[r2SCAN meta-GGA] Li4IrO5 (space group I4/m): computed Eg (direct) = 0.62 eV
[the Bethe-Salpeter equation (on r²SCAN's bands)] Nb2Br7F3 (space group C2), gap: G0W0: BSE-calculated electron–hole binding energy of the lowest-lying spin-singlet exciton = 1.352 eV, energy separation from S1 to the first bright excitonic state = 154 meV, energy difference ΔE between the first non-dark singlet state and the lowest singlet state = 0.000 meV, total oscillator strength per unit volume of the lowest-energy bright exciton = 0.12 per nm³, oscillator strength of the first bright exciton along its strongest polarization direction = 0.4 per nm³, E(S1) − E(T1) = 421.4 meV
[r2SCAN meta-GGA] MnSrGe (space group Amm2): formation energy per atom = -0.5 eV atom⁻¹
[HSE06 hybrid DFT] Rb3Sb7 (space group R3m): computed Eg (direct) = 1.11 eV
[an independent-particle absorption spectrum (r²SCAN+rVV10, shifted to HSE06's gap)] SnSc2Rb2Se5 (space group P21/m), gap: HSE06, wavelength: 589, thickness: 500: computed absorption onset relative to the band gap = 0.04 eV, polarization-dependent absorption edge shift = 0.69 eV, absorption coefficient at 589 nm = 4.88 per μm, photovoltaic efficiency limit for an absorber thickness of 500 nm = 27.8 %, refractive index n (λ = 589 nm) = 3.08, birefringence (λ = 589 nm) = 1.242
[r2SCAN meta-GGA] BeIrB (space group P63mc): magnetic moment = 0.0 μB per atom
[HSEsol] RbNa2Be3Sb3 (space group P-62m): formation energy per atom = -0.2 eV atom⁻¹
[DFT (PBE)] β-Tm2Si2O7: ρ = 5.91 g cm⁻³, energy above the convex hull of competing phases = -20 meV atom⁻¹ [measured: density 5.82 g/cm³ (type C (monoclinic), powder, 293 K, pycnometer)]
[r²SCAN+U] MnCl3 (space group R-3): max. atomic moment = 4.23 μ_B, spontaneous magnetization = 0.52 T, energy change from FM to the most stable non-FM ordering = 45 meV per magnetic atom
[r2SCAN meta-GGA] ReMnMg2O6 (space group R3) (remark: the magnetic order is undecided): max. atomic moment = 3.79 μ_B, spontaneous magnetization = 0.00 T
[r2SCAN meta-GGA] Ni5EuAs3 (space group Cmcm): average volume per atom = 15 Å³ per atom
[HSE06 hybrid DFT] CaCO3 (space group R3m): average volume per atom = 12 Å³ per atom [measured: CaCO3 (R-3c): volume 12.27 Å³/atom (diffraction)]
[r2SCAN meta-GGA] RhLuGd2S6 (space group P21/c) (remark: the magnetic order is undecided): max. atomic moment = 6.97 μ_B, spontaneous magnetization = 0.00 T, energy change from FM to the most stable non-FM ordering = 0.0 meV per magnetic atom
[HSE06 hybrid DFT] GaCsH2 (space group Cmcm): computed band-gap energy = 1.5 eV
[DFT (PBE)] TbB2 (space group P6/mmm): average volume per atom = 12 Å³ per atom [measured: volume 12.20 Å³/atom (diffraction)]
[HSE06 hybrid DFT] Li2HfTeO6 (space group R3): computed Eg (direct) = 5.55 eV